{"formula": "KBrCl2", "sg": "R-3m, #166", "case": "+3% [1-100]/[0001] shear strain", "xc": "PBEsol", "remark": "without LO-TO splitting", "highest phonon wavenumber at q = 0 (without LO–TO splitting) [1/cm]": 273}
{"formula": "Mg4Hg2Se2TeS3", "sg": "C2, #5", "xc": "PBEsol", "remark": "without LO-TO splitting", "highest phonon wavenumber at q = 0 (without LO–TO splitting) [1/cm]": 332}
{"formula": "Ni2Cu2Al", "sg": "I4/mmm, #139", "xc": "r²SCAN", "remark": "without LO-TO splitting", "highest phonon wavenumber at q = 0 (without LO–TO splitting) [1/cm]": 338}
{"formula": "CaZnSi2", "sg": "R-3m, #166", "xc": "PET-OMAD-S (machine-learned potential)", "remark": "without LO-TO splitting", "highest phonon wavenumber at q = 0 (without LO–TO splitting) [1/cm]": 275}
{"formula": "SrAu2Sn2", "sg": "I4/mmm, #139", "xc": "PBEsol", "remark": "without LO-TO splitting", "highest phonon wavenumber at q = 0 (without LO–TO splitting) [1/cm]": 146}
{"formula": "BaCF", "sg": "C2/m, #12", "xc": "r²SCAN", "remark": "without LO-TO splitting", "highest phonon wavenumber at q = 0 (without LO–TO splitting) [1/cm]": 1904}
{"formula": "Co2HfSi2", "sg": "I4/mmm, #139", "xc": "r²SCAN", "remark": "without LO-TO splitting", "highest phonon wavenumber at q = 0 (without LO–TO splitting) [1/cm]": 536}
{"formula": "TiGe2O6", "sg": "P-31m, #162", "xc": "rigid-ion Morse (force field)", "remark": "without LO-TO splitting", "highest phonon wavenumber at q = 0 (without LO–TO splitting) [1/cm]": 893}
{"formula": "Sn3Si7", "sg": "I-4m2, #119", "case": "(001) biaxial strain, ε = -0.5%", "xc": "GFN1-xTB (tight binding)", "remark": "without LO-TO splitting", "highest phonon wavenumber at q = 0 (without LO–TO splitting) [1/cm]": 440}
{"formula": "MgHf4InN2", "sg": "P-6m2, #187", "xc": "PBEsol", "remark": "without LO-TO splitting", "highest phonon wavenumber at q = 0 (without LO–TO splitting) [1/cm]": 543}
{"formula": "La2Co2Al", "sg": "Immm, #71", "xc": "HISS", "remark": "without LO-TO splitting", "highest phonon wavenumber at q = 0 (without LO–TO splitting) [1/cm]": 299}
{"formula": "InGa2Al3As6", "sg": "P3m1, #156", "case": "(0001) biaxial strain, ε = +4.5%", "xc": "PBEsol", "remark": "without LO-TO splitting", "highest phonon wavenumber at q = 0 (without LO–TO splitting) [1/cm]": 352}
{"formula": "Li2SiSSe2", "sg": "Imm2, #44", "case": "constrained to the Li2GeSSe2 lattice", "xc": "PET-OMat-S (machine-learned potential)", "remark": "without LO-TO splitting", "highest phonon wavenumber at q = 0 (without LO–TO splitting) [1/cm]": 464}
{"formula": "RbKMgH4", "sg": "I4mm, #107", "case": "at 10 GPa", "xc": "PBEsol+D4", "remark": "without LO-TO splitting", "highest phonon wavenumber at q = 0 (without LO–TO splitting) [1/cm]": 1579}
{"formula": "Ta2Al", "sg": "I4/mmm, #139", "xc": "HSE06", "remark": "without LO-TO splitting", "highest phonon wavenumber at q = 0 (without LO–TO splitting) [1/cm]": 306}
{"formula": "V4Ni", "sg": "C2/m, #12", "case": "(001) biaxial strain, ε = +3%", "xc": "PET-OMat-S (machine-learned potential)", "remark": "without LO-TO splitting", "highest phonon wavenumber at q = 0 (without LO–TO splitting) [1/cm]": 263}
{"formula": "kesterite Ag2ZnSnTe4", "case": "(001) biaxial strain, ε = +0.75%", "xc": "SOGGA", "remark": "without LO-TO splitting", "highest phonon wavenumber at q = 0 (without LO–TO splitting) [1/cm]": 180}
{"formula": "Ga4AlN5", "sg": "I-4, #82", "xc": "PET-OMAD-S (machine-learned potential)", "remark": "without LO-TO splitting", "highest phonon wavenumber at q = 0 (without LO–TO splitting) [1/cm]": 687}
{"formula": "stannite-type Cu2ZnSnS4", "case": "uniaxial strain ∥ [100]: +2.25%, transverse dimensions constant", "lab value": "unstrained Cu2ZnSnS4 (I-4): highest zone-centre phonon = 352 cm⁻¹ (single crystal, polarised Raman scattering)", "xc": "r²SCAN", "remark": "without LO-TO splitting", "highest phonon wavenumber at q = 0 (without LO–TO splitting) [1/cm]": 338}
{"formula": "Mg3HgTe4", "sg": "P-43m, #215", "xc": "PBEsol+D3", "remark": "without LO-TO splitting", "highest phonon wavenumber at q = 0 (without LO–TO splitting) [1/cm]": 280}
{"formula": "NaIF", "sg": "I4/mmm", "xc": "HSE06", "remark": "without LO-TO splitting", "highest phonon wavenumber at q = 0 (without LO–TO splitting) [1/cm]": 328}
{"formula": "SnGe4S2Se3", "sg": "R3m, #160", "xc": "PET-OMat-S (machine-learned potential)", "remark": "without LO-TO splitting", "highest phonon wavenumber at q = 0 (without LO–TO splitting) [1/cm]": 261}
{"formula": "RuSn", "sg": "Pm-3m", "xc": "PBEsol", "remark": "without LO-TO splitting", "highest phonon wavenumber at q = 0 (without LO–TO splitting) [1/cm]": 166}
{"formula": "Cd7HgS8", "sg": "P3m1", "xc": "r²SCAN", "remark": "without LO-TO splitting", "highest phonon wavenumber at q = 0 (without LO–TO splitting) [1/cm]": 295}